Computed values

orthorhombic Ni5 Pt1 Si3 [Amm2, No. 38] | MACE-MPA-0 (machine-learned potential) | bulk modulus K: 183 GPa
orthorhombic B4 Co2 Mn1 [Immm, No. 71] | r²SCAN | bulk modulus K: 270 GPa
orthorhombic Co1 Pt1 Ru1 V1 [Pmmm, No. 47] | GGA-PBEsol | bulk modulus K: 293 GPa
orthorhombic Br5 K1 Na4 [Immm, No. 71] | GGA-PBEsol | bulk modulus K: 20 GPa
monoclinic Se2 Sn2 Te3 Zn3 [C2/m, No. 12] | PET-OMAD-S (machine-learned potential) | bulk modulus K: 51 GPa
trigonal O2 Pb1 Sr1 [P-3m1, No. 164] | MACE-MPA-0 (machine-learned potential) | bulk modulus K: 77 GPa
ZrCoNiCu [Pmmm] | SevenNet-0 (machine-learned potential) | bulk modulus K: 129 GPa
orthorhombic Ba1 Cd1 Cu4 O6 [Pmm2, No. 25] | SevenNet-0 (machine-learned potential) | bulk modulus K: 70 GPa
NaCl-type ScSb | LDA | bulk modulus K: 78 GPa; vs experimental value: bulk modulus = 58 GPa (powder, synchrotron X-ray diffraction under pressure)
orthorhombic Ni2 Pd3 Ru4 [Immm, No. 71] | MACE-MPA-0 (machine-learned potential) | bulk modulus K: 204 GPa
NbO-type MoN | GGA-PBEsol | bulk modulus K: 338 GPa; vs experimental value: MoN (P63mc): bulk modulus = 360 GPa (polycrystal, ultrasonic velocities)
tetragonal Mg1 N4 Sc2 Si1 [I-42m, No. 121], cell parameters taken from MgGa2SiN4 | r²SCAN | bulk modulus K: 241 GPa
rhombohedral H4 Mn1 N1 P3 S6 [R3, No. 146] | PET-OMat-S (machine-learned potential) | bulk modulus K: 19 GPa
Ga7P5Sb2 [R3m] | SevenNet-l3i5 (machine-learned potential) | bulk modulus K: 63 GPa
orthorhombic C3 Cr4 O1 [Cmmm, No. 65] | GGA-PBEsol | bulk modulus K: 289 GPa
B2 SrS, at 3 gigapascals | AFQMC | bulk modulus K: 77 GPa; vs experimental value: SrS (Fm-3m) at ambient pressure: bulk modulus = 58 GPa (powder)